First-principles data

RuGaCl6 (R-3), +1.5% biaxial strain in the (0001) plane
functional: DFT-HSE06
lattice parameter along the a axis: 6.113 angstrom
lattice parameter c: 15.89 angstrom
D$_{calc}$: 3.716 g/cm^3
average nearest-neighbor distance ⟨d$_{NN}$⟩: 2.376 angstrom
minimum first-shell coordination distance d$_{min}$ of Ga: 2.400 angstrom
first-shell Ga bond distance (max.): 2.400 angstrom

Li5AsO5 (C2/m)
functional: r2SCANh
theoretical E$_g$^dir: 4.805 eV

Ba$_4$Ge$_3$O$_{10}$ (I4/mmm)
functional: SevenNet-0 (machine-learned potential)
G$_H$: 60.77 GPa
isotropic Young's modulus in the Voigt–Reuss–Hill (VRH) scheme: 153.9 GPa
single-crystal elastic constant C11: 177.0 GPa
single-crystal elastic constant C12: 77.27 GPa
single-crystal elastic constant C13: 76.51 GPa
single-crystal elastic constant C33: 172.0 GPa

Co8Fe4SnSi3 (Pm-3m)
functional: DFT-PBEsol
magnetic moment per atom: 1.28 μB per atom

Li$_2$CN$_2$ (dilithium cyanamide) (I4/mmm), +0.5% biaxial strain parallel to (001)
functional: DFT-r2SCAN
volume per atom: 11.8 Å3/atom
expt.: unstrained Li2CN2 (I4/mmm): volume 11.78 Å³/atom (diffraction)

perovskite thallium manganese trifluoride
functional: LDA+U
magnetic moment per atom: 0.00 μB per atom

LaAgW$_2$O$_8$ (silver lanthanum double tungstate) (I$\bar{4}$), +0.5% uniaxial deformation along [110]
functional: DFT-PBEsol
total energy per atom referenced to zero strain: 0.042 meV/atom
axial stress under uniaxial loading (tensile positive): 0.292 GPa

PbBeSTe (I$\bar{4}$m2)
functional: r2SCAN+rVV10
hole effective mass (harmonic mean over directions): 0.490 m0

CsTlIn2ICl3 (Cm)
functional: DFT-PBEsol
hole effective mass (harmonic mean over directions): 0.972 m0
ω$_{max}$(Γ) of the simulation cell: 189.2 1/cm
energy difference ΔE with respect to the Pm ordered configuration: -11.44 meV/atom

Ti-Ta-Fe-Ir compound TiTaFeIr (F$\bar{4}$3m)
functional: r2SCAN+SOC
mean density of states in a window of roughly ±0.2 eV centred on E$_F$: 0.620 states/eV per atom
maximum local spin moment: 2.076 μ_B
maximum absolute local orbital moment: 0.034 μ_B

B1 zirconium(III) nitride
functional: DFT-r2SCAN
volume per atom: 12.1 Å3/atom
expt.: volume 11.99 Å³/atom (diffraction)

ScFe2Ga4 (I4/mmm), at 8 GPa
functional: DFT-r2SCAN
mean density of states in a window of roughly ±0.2 eV centred on E$_F$: 0.395 states/eV per atom
DOS spin polarization near E$_F$: -22.45 %
maximum local spin moment: 2.255 μ_B

Au-Sn-Bi compound Au$_6$SnBi (Pmm2)
functional: PET-MAD-S 1.6 (machine-learned potential)
remark: doubtful: it relaxed to a cell whose proportions differ from the given one's by over 8%; without LO-TO splitting
highest-frequency Γ mode without LO–TO splitting: 132 1/cm

Sr2ReCdO6 (Fm-3m)
functional: SevenNet-l3i5 (machine-learned potential)
bulk modulus: 126 GPa

Nb-Pt compound Nb$_2$Pt (I4/mcm)
functional: DFT-PBEsol
volume per atom: 17.3 Å3/atom

CsAuTeSe2 (C2/c)
functional: DFT-PBEsol
lowest zone-center optical phonon frequency (negative if imaginary): 15.31 1/cm